Calculated properties

We ran r²SCAN on Ag2MnS3 [Cc] and found that its saturation magnetization is 0.27 T and its electron spin polarisation at ε<sub>F</sub> is 100 %.
We ran r²SCAN on La<sub>6</sub>Ge<sub>2</sub>C [P2<sub>1</sub>/c, No. 14] and found that its saturation magnetization is 0.16 T and its electron spin polarisation at ε<sub>F</sub> is 23 %.
When CoNi7 [Fm-3m] is calculated with r²SCAN, the saturation magnetization is 0.95 T and the electron spin polarisation at ε<sub>F</sub> is -72 %.
We ran r2SCAN+U on Mg<sub>30</sub>MnNbO<sub>32</sub> [P4/mmm, No. 123] and found that its saturation magnetization is 0.038 T.
When Mn<sub>3</sub>Co<sub>20</sub>B<sub>6</sub> [Fm-3m, No. 225] is calculated with r²SCAN, the saturation magnetization is 1.54 T and the electron spin polarisation at ε<sub>F</sub> is -36 %. Experimentally, Mn3Co20B6 (alloy, Fm-3m) has a saturation moment per atom of 0.6931 μB (6 K, SQUID magnetometry).
When VAt<sub>2</sub>Cl [Cmcm, No. 63] is calculated with r2SCAN+rVV10, the saturation magnetization is 0.18 T and the electron spin polarisation at ε<sub>F</sub> is 100 %.
We ran r²SCAN on LaY3 [P-6m2] and found that its saturation magnetization is 0.034 T and its electron spin polarisation at ε<sub>F</sub> is -4 %.
We ran r²SCAN on CrCo<sub>5</sub>P [P4/mmm, No. 123] and found that its saturation magnetization is 0.28 T and its electron spin polarisation at ε<sub>F</sub> is -83 %.
When KLiPuCl<sub>6</sub> [P-31c, No. 163] is calculated with r2SCAN+U, the saturation magnetization is 0.17 T.
We ran r2SCAN+U on La<sub>3</sub>PuO<sub>4</sub>Cl<sub>4</sub> [Pmm2, No. 25] and found that its saturation magnetization is 0.25 T.
When KCe2Br6 [C2/m] is calculated with r2SCAN+U, the saturation magnetization is 0.096 T.
When ScTa<sub>3</sub>Fe<sub>8</sub> [R3m, No. 160] is calculated with r²SCAN, the saturation magnetization is 1.09 T and the electron spin polarisation at ε<sub>F</sub> is 27 %.
When CsKTi<sub>2</sub>Br<sub>8</sub> [P-1, No. 2] is calculated with r2SCAN+U+rVV10, the saturation magnetization is 0.054 T.
We ran r²SCAN on TiMnGa [P6<sub>3</sub>/mmc, No. 194] and found that its saturation magnetization is 0.54 T and its electron spin polarisation at ε<sub>F</sub> is 5 %.
We ran r²SCAN on Y<sub>2</sub>MnNi<sub>9</sub> [P4/mmm, No. 123] and found that its saturation magnetization is 0.50 T and its electron spin polarisation at ε<sub>F</sub> is -60 %.
We ran r²SCAN on Co<sub>2</sub>Ni<sub>5</sub>Pd<sub>4</sub> [C2/m, No. 12] and found that its saturation magnetization is 0.79 T and its electron spin polarisation at ε<sub>F</sub> is -70 %.
We ran r2SCAN+U on LiCoRuF<sub>6</sub> [P-31c, No. 163] and found that its saturation magnetization is 0.48 T.
When Ac<sub>2</sub>MgFeO<sub>6</sub> [C2/m, No. 12] is calculated with r2SCAN+U, the saturation magnetization is 0.37 T.
When Ca<sub>6</sub>La<sub>2</sub>Mn<sub>7</sub>CrO<sub>24</sub> [P-1, No. 2] is calculated with r2SCAN+U, the saturation magnetization is 0.51 T and the electron spin polarisation at ε<sub>F</sub> is 100 %.
We ran r2SCAN+U on BaTi<sub>6</sub>O<sub>12</sub> [P-1, No. 2] and found that its saturation magnetization is 0.10 T.
When C<sub>2</sub>H<sub>20</sub>CuLi<sub>2</sub>N<sub>6</sub>O<sub>22</sub>P<sub>6</sub> [P-1, No. 2] is calculated with r2SCAN+rVV10, the saturation magnetization is 0.020 T.
We ran r2SCAN+U on ZnCo(HPO3)2·5H2O [P-1] and found that its saturation magnetization is 0.13 T.
When CeCrOSe<sub>2</sub> [C2/m, No. 12] is calculated with r²SCAN, the saturation magnetization is 0.50 T and the electron spin polarisation at ε<sub>F</sub> is 100 %.
When YTaFe<sub>4</sub> [F-43m, No. 216] is calculated with r²SCAN, the saturation magnetization is 0.96 T and the electron spin polarisation at ε<sub>F</sub> is 6 %.
We ran r²SCAN on Ti4Ni2In5 [P2/m] and found that its saturation magnetization is 0.030 T and its electron spin polarisation at ε<sub>F</sub> is 1 %.
When Ti<sub>2</sub>Cr<sub>3</sub>Fe [R-3m, No. 166] is calculated with r²SCAN, the saturation magnetization is 0.29 T and the electron spin polarisation at ε<sub>F</sub> is 34 %.
When Sc<sub>2</sub>Mn<sub>2</sub>GeSiC [Cm, No. 8] is calculated with r²SCAN, the saturation magnetization is 0.035 T and the electron spin polarisation at ε<sub>F</sub> is 14 %.
We ran r²SCAN on Li<sub>2</sub>Tl<sub>2</sub>IrO<sub>6</sub> [C2/m, No. 12] and found that its saturation magnetization is 0.082 T and its electron spin polarisation at ε<sub>F</sub> is -100 %.
We ran r2SCAN+rVV10 on CsNaMnSe3 [P21/m] and found that its saturation magnetization is 0.20 T and its electron spin polarisation at ε<sub>F</sub> is 100 %.
When La<sub>3</sub>Sc<sub>2</sub>Ge<sub>3</sub> [P6<sub>3</sub>/mcm, No. 193] is calculated with r²SCAN, the saturation magnetization is 0.15 T and the electron spin polarisation at ε<sub>F</sub> is 51 %.
We ran r²SCAN on Gd<sub>3</sub>Cu<sub>3</sub>Sb<sub>4</sub> [I-43d, No. 220] and found that its saturation magnetization is 0.37 T.
We ran r2SCAN+U on Ruddlesden-Popper Sr<sub>3</sub>Co<sub>2</sub>O<sub>7</sub> and found that its saturation magnetization is 0.47 T and its electron spin polarisation at ε<sub>F</sub> is 99 %.